Calculated properties

## Ge2 Sb1 Sc1 Se5, two-dimensional crystal, +1% biaxial strain in its plane
DFT-r2SCAN results
remark: doubtful
E_vac − E_CBM: 4.19 eV

## Ba2SrTi3O9 (Cmmm)
DFT-r2SCAN results
formation enthalpy: -3.42 eV/atom

## Ba1 Co2 O6 Zr1 (P4/mmm)
DFT-PBE results
remark: doubtful: it includes the strain energy of another functional's geometry
formation enthalpy: -1.97 eV/atom

## La1 Mn2 Si2 (I4/mmm)
PET-OMat-S (machine-learned potential) results
atomic volume: 17.1 Å^3/atom
experiment: volume = 18.03 Å³/atom (diffraction)